DFT results

With TM, we obtain for H_i^{0} in La6CO5 (C2/m, no. 12) (36 atoms per supercell) an electronic DOS in a window of about ±0.4 eV centered on the Fermi energy of 0.349 states/eV per atom.
With PBEsol, we obtain for V_Ir^{0} in NiIrSi (P4/nmm, no. 129) (24 atoms per supercell) an electronic DOS in a window of about ±0.4 eV centered on the Fermi energy of 0.701 states/eV per atom.
Calculations on Ti_Ta^{0} (site 1 of 3) in W2Ta5Ti5 (C2/m, no. 12) (36 atoms per supercell) with r2SCAN yield an electronic DOS in a window of about ±0.4 eV centered on the Fermi energy of 1.296 states/eV per atom.
Calculations on V_Y^{0} (next to 5 Au and 2 Pt) in Au3PtY4 (Pmm2, no. 25) (32 atoms per supercell) with r2SCAN+D3(BJ)+SOC yield an electronic DOS in a window of about ±0.4 eV centered on the Fermi energy of 0.605 states/eV per atom.
With AM05, we obtain for Cd substituting for Fe in MgFeC2O6 (R-3) (1 in 4) an electronic DOS in a window of about ±0.4 eV centered on the Fermi energy of 0.301 states/eV per atom, a spin polarisation near the Fermi level of -100 %, a total magnetic moment per cell of 12 Bohr magnetons and a highest spin moment of any atom of 3.594 Bohr magnetons.
Calculations on Pb_Mg (site 2 of 3) in Pt6Mg5Ca (Cmmm, no. 65) (site fraction 1/15) with r2SCAN yield an electronic DOS in a window of about ±0.4 eV centered on the Fermi energy of 0.236 states/eV per atom.
With PBEsol, we obtain for Cd_Pd in Pd2B (Pnnm, no. 58) (site fraction 1/16) an electronic DOS in a window of about ±0.4 eV centered on the Fermi energy of 0.247 states/eV per atom.
With BEEF-vdW, we obtain for V_Zn^{0} (site 1 of 3) in Zn5Pt6Zr (C2/m, no. 12) (36 atoms per supercell) (remark: doubtful) an electronic DOS in a window of about ±0.4 eV centered on the Fermi energy of 0.263 states/eV per atom.
Calculations on Sr5PtAg2 (C2/c) with r2SCAN yield an electronic DOS in a window of about ±0.4 eV centered on the Fermi energy of 0.571 states/eV per atom.
With HSE12s, we obtain for ordered Sc3As2Te0.5S0.5 (C2/m, no. 12) an electronic DOS in a window of about ±0.4 eV centered on the Fermi energy of 0.273 states/eV per atom.
Calculations on ScFe4Al8 (I4/mmm) with HSE06 yield an electronic DOS in a window of about ±0.4 eV centered on the Fermi energy of 0.335 states/eV per atom, a spin polarisation near the Fermi level of -27.18 % and a highest spin moment of any atom of 2.564 Bohr magnetons. As measured, it has an ordered moment of 1.19 μB (single crystal, for Fe, 8 K, single-crystal neutron diffraction).
With r2SCAN+SOC, we obtain for C_i^{0} in Ti5Te8 (C2/m, no. 12) (26 atoms per supercell) an electronic DOS in a window of about ±0.4 eV centered on the Fermi energy of 0.670 states/eV per atom.
Calculations on V_Zn^{0} in ZnNi9Si2 (P4/mmm, no. 123) (48 atoms per supercell) with r2SCAN yield an electronic DOS in a window of about ±0.4 eV centered on the Fermi energy of 0.684 states/eV per atom, a spin polarisation near the Fermi level of -44.35 %, a total magnetic moment per cell of 10.29 Bohr magnetons and a highest spin moment of any atom of 0.574 Bohr magnetons.
With r2SCAN, we obtain for Ga4Pt4La3 (C2/m, no. 12) an electronic DOS in a window of about ±0.4 eV centered on the Fermi energy of 0.469 states/eV per atom.
With PBEsol, we obtain for Ag3Pt2 (P2/m, no. 10) an electronic DOS in a window of about ±0.4 eV centered on the Fermi energy of 0.498 states/eV per atom.
With r2SCAN, we obtain for AgSbSeS2 (Cm, no. 8) an electronic DOS in a window of about ±0.4 eV centered on the Fermi energy of 0.402 states/eV per atom and an AgSbSe3–AgSbS3 mixing energy (C2/m endmembers as reference) of 6.807 meV atom⁻¹.
Calculations on MoTiC2 (R3m, no. 160) with r2SCAN yield an electronic DOS in a window of about ±0.4 eV centered on the Fermi energy of 0.083 states/eV per atom.
With LAK, we obtain for ordered CaCd0.5Hg0.5Ge (P-4m2, no. 115) an electronic DOS in a window of about ±0.4 eV centered on the Fermi energy of 0.214 states/eV per atom.
Calculations on V_Ge^{0} (next to 8 Ge, 2 Nb, 1 Si and 3 Ti) in NbTi3Ge5Si3 (P2, no. 3) (36 atoms per supercell) with PBEsol yield an electronic DOS in a window of about ±0.4 eV centered on the Fermi energy of 0.417 states/eV per atom.
With r2SCAN, we obtain for Hf8C4N3 (C2/m) an electronic DOS in a window of about ±0.4 eV centered on the Fermi energy of 0.229 states/eV per atom.
Calculations on Cu_Ag in AgTi2 (I4/mmm, no. 139) (site fraction 1/9) with HSEsol yield an electronic DOS in a window of about ±0.4 eV centered on the Fermi energy of 0.406 states/eV per atom.
Calculations on W_Pd in hexagonal palladium monotelluride (site fraction 1/16) with r2SCAN yield an electronic DOS in a window of about ±0.4 eV centered on the Fermi energy of 0.578 states/eV per atom.
With HISS, we obtain for Mg_Ag (site 4 of 6) in In2Ag3Au (P3m1, no. 156) (site fraction 1/24) an electronic DOS in a window of about ±0.4 eV centered on the Fermi energy of 0.277 states/eV per atom.
With HSE06, we obtain for CoRuTi2Si2 (Pmn21, no. 31) an electronic DOS in a window of about ±0.4 eV centered on the Fermi energy of 0.440 states/eV per atom.